DFT results

ordered AlAs0.25Sb0.75 (I-42m) by r²SCAN => B0 60 GPa
MgSnSr (Pnma) by LDA => volume per atom 27.8 A^3/atom [observed: volume 29.35 Å³/atom (diffraction)]
D019 GaMn3 (P63/mmc), Hf-for-Mn substitution, 1 in 18 by r2SCAN+rVV10 (remark: not the ground state; doubtful: it includes the strain energy of another functional's geometry) => energy of substitution 1.05 eV
cubic magnesium germanide by r2SCAN0 => calculated band gap 1.26 eV [observed: band gap 0.54 eV (antifluorite, 298 K)]
C5HfNbTi3 (R3m), W-for-Ti substitution (site 3 of 3), 1 in 12 by HSE06 => DOS within ~0.4 eV of EF 0.184 states/eV per atom
AlGa3Mg2Te8 (C2) by r²SCAN => hole effective mass (harmonic mean over directions) 0.360 m_0, mixing enthalpy with respect to I-4 MgGa2Te4 and I-4 MgAl2Te4 0.806 meV atom⁻¹
Ti2VMo2 (R-3m) by r²SCAN => DOS within ~0.2 eV of EF 1.234 states/eV per atom
palladium diselenide, (11-20) film, about 8 Å thick, with Mo for the outermost Pd by HISS => work function Φ 5.59 eV
Cd3Zn2S5 (Cm) by PET-OMat-S (machine-learned potential) => ΔEf -0.70 eV per atom
La2Ir3NiP4 (P-4m2), neutral P vacancy (site 1 of 3), 40-atom cell, from the pure elements by PET-OMat-S (machine-learned potential) => energy of formation 2.14 eV
Ca3InO(11-20) surface (P63/mmc), 13.7 Å film by r²SCAN => DOS within ~0.2 eV of EF 0.626 states/eV per atom
L12 CuPd3, Cd-for-Cu substitution, 1 in 8 by HSE06 => DOS within ~0.4 eV of EF 0.653 states/eV per atom
AuCsPRb(010) surface (Ama2), 11.4 Å film by PBEsol => surface energy σ 0.46 J/m^2
Pb6S2Se3Te (P-3m1), neutral missing Se atom (site 1 of 2), 48-atom cell by DD-RSH-CAM => calculated widest gap in the density of states around EF 0.506 eV, calculated HOMO-LUMO gap 0.506 eV
O3Sr2Zn (C2/c) by HSE06 => unit cell dimension a 5.677 angstrom, cell length b 10.86 angstrom, cell parameter along the c axis 11.86 angstrom, ρ 5.256 g/cm3, mean nearest-neighbour distance 2.124 angstrom, ∠(a, c) of the conventional cell 93.74 °
AlGeLaO5 (C2/c), N-for-O substitution (3-fold site), 1 in 20 by r2SCAN+D3(BJ) => total magnetization of the cell 1 Bohr magnetons, largest on-site spin moment 0.661 Bohr magnetons
Ag7Cu2 (P-3m1), Pt-for-Ag substitution (site 2 of 4), 1 in 28 by r2SCAN+SOC => DOS within ~0.4 eV of EF 0.262 states/eV per atom
B20Na3 (Cmmm), neutral missing B atom (site 4 of 6), 46-atom cell by LDA => DOS within ~0.4 eV of EF 0.072 states/eV per atom
O8SiSn6 (I-4m2), Se-for-Sn substitution, 1 in 12 by OFR2 (remark: doubtful: it includes the strain energy of another functional's geometry) => energy of substitution 2.35 eV
AuRbTe (P63/mmc), Sb-for-Te substitution, 1 in 8 by BLYP+D3 (remark: doubtful: it includes the strain energy of another functional's geometry) => energy of substitution 1.07 eV
orthorhombic BeSiN2 (Pna21), (010) surface, 5.7 Å film by HSE12s => conduction band minimum below the vacuum level 2.03 eV
PdPt2Sn6(10-10) surface (P-3m1), 15.7 Å film by LDA => DOS within ~0.2 eV of EF 0.470 states/eV per atom
K3NaAu2Sb2 (Pm), Cd substituting for Au, 1 in 8 by r²SCAN (remark: doubtful) => energy of substitution 0.88 eV
LaLi2NaP2(11-20) surface (P-3m1), 4.3 Å film by HSE12 => conduction band minimum below the vacuum level 2.08 eV
SnGe2SiSe8 (P-4), neutral Sn interstitial, 48-atom cell, from the pure elements by r2SCAN+D3(BJ)-ATM => energy of formation 1.04 eV
La2Ru2Ir2As3P (C2) by HISS (remark: doubtful: the cell and its end members may not have kept one structure) => mixing enthalpy with respect to I-4m2 LaRuIrAs2 and I-4m2 LaRuIrP2 -2.315 meV atom⁻¹
scandium niobate(010) surface (C2/c), 5.2 Å film by r²SCAN (remark: doubtful: the cells may differ in a second way, such as a distortion that only some of them made, so their differences needn't come from the stated change) => surface energy σ 1.11 J/m^2
GaRu4Zr3 (R-3m) by r²SCAN => DOS within ~0.4 eV of EF 0.378 states/eV per atom
Ba4In2Zn (I4/mmm) by mBEEF => DOS within ~0.4 eV of EF 0.903 states/eV per atom
Ag3Al3Co2(010) surface (Cm), 7.2 Å film by PBEsol => surface energy σ 1.70 J/m^2
MgZr3Rh4 (R-3m), (11-20) surface, 6.8 Å film by r²SCAN => mean nearest-neighbour distance 2.697 angstrom, film thickness (nucleus to nucleus) 5.022 angstrom, minimum atomic pair distance r_min 2.632 angstrom
B20 nickel monosilicide, Cd-for-Si substitution, 1 in 16 by r²SCAN => energy of substitution 0.42 eV